AlBeCuO3 (#160), temperature: 300, grain: 20 by Boltzmann equation in PBEsol => average lattice thermal conductivity at room temperature from the Boltzmann transport equation (PBEsol) 69.01 W/mK, smallest principal value of the PBEsol BTE lattice thermal conductivity tensor at room temperature 62.40 W/mK, PBEsol-BTE phonon thermal conductivity anisotropy factor (maximum/minimum) at room temperature 1.16, mean frequency-normalised phonon broadening at room temperature from Boltzmann transport with the PBEsol functional 1.17 %, relative contribution of phonon coherences to the lattice thermal conductivity at room temperature (BTE, PBEsol) 0.30 %, directionally averaged κL at room temperature for 20 nm grains from the PBEsol phonon BTE 17.39 W/mK
α-silicon nitride, temperature: 300 by Boltzmann equation in PBEsol => average lattice thermal conductivity at room temperature from the Boltzmann transport equation (PBEsol) 115.34 W/mK, smallest principal value of the PBEsol BTE lattice thermal conductivity tensor at room temperature 102.75 W/mK, PBEsol-BTE phonon thermal conductivity anisotropy factor (maximum/minimum) at room temperature 1.37, mean frequency-normalised phonon broadening at room temperature from Boltzmann transport with the PBEsol functional 0.22 %, relative contribution of phonon coherences to the lattice thermal conductivity at room temperature (BTE, PBEsol) 0.44 %; vs experiment: thermal conductivity = 59 W/(m K) (300 K)
Cu2S (P43212), temperature: 300 by Boltzmann equation in PBEsol => average lattice thermal conductivity at room temperature from the Boltzmann transport equation (PBEsol) 1.42 W/mK, smallest principal value of the PBEsol BTE lattice thermal conductivity tensor at room temperature 1.22 W/mK, PBEsol-BTE phonon thermal conductivity anisotropy factor (maximum/minimum) at room temperature 1.25, mean frequency-normalised phonon broadening at room temperature from Boltzmann transport with the PBEsol functional 5.18 %, relative contribution of phonon coherences to the lattice thermal conductivity at room temperature (BTE, PBEsol) 15.85 %; vs experiment: Cu2S (phase not stated): thermal conductivity = 0.00418 W/(cm K) (293.2 K, electrical conductivity 370 S/cm)
spinel magnesium cobaltite, temperature: 300 by Boltzmann equation in PBEsol => average lattice thermal conductivity at room temperature from the Boltzmann transport equation (PBEsol) 50.76 W/mK, smallest principal value of the PBEsol BTE lattice thermal conductivity tensor at room temperature 50.76 W/mK, PBEsol-BTE phonon thermal conductivity anisotropy factor (maximum/minimum) at room temperature 1.00, mean frequency-normalised phonon broadening at room temperature from Boltzmann transport with the PBEsol functional 0.48 %, relative contribution of phonon coherences to the lattice thermal conductivity at room temperature (BTE, PBEsol) 2.10 %
Ag2CdP8 (#14), temperature: 300 by Boltzmann equation in PBEsol => average lattice thermal conductivity at room temperature from the Boltzmann transport equation (PBEsol) 0.80 W/mK, smallest principal value of the PBEsol BTE lattice thermal conductivity tensor at room temperature 0.64 W/mK, PBEsol-BTE phonon thermal conductivity anisotropy factor (maximum/minimum) at room temperature 1.54, mean frequency-normalised phonon broadening at room temperature from Boltzmann transport with the PBEsol functional 3.98 %, relative contribution of phonon coherences to the lattice thermal conductivity at room temperature (BTE, PBEsol) 22.13 %
As2PtSr4 (#122), temperature: 300 by Boltzmann equation in PBEsol => average lattice thermal conductivity at room temperature from the Boltzmann transport equation (PBEsol) 1.01 W/mK, smallest principal value of the PBEsol BTE lattice thermal conductivity tensor at room temperature 0.94 W/mK, PBEsol-BTE phonon thermal conductivity anisotropy factor (maximum/minimum) at room temperature 1.23, mean frequency-normalised phonon broadening at room temperature from Boltzmann transport with the PBEsol functional 2.66 %, relative contribution of phonon coherences to the lattice thermal conductivity at room temperature (BTE, PBEsol) 22.49 %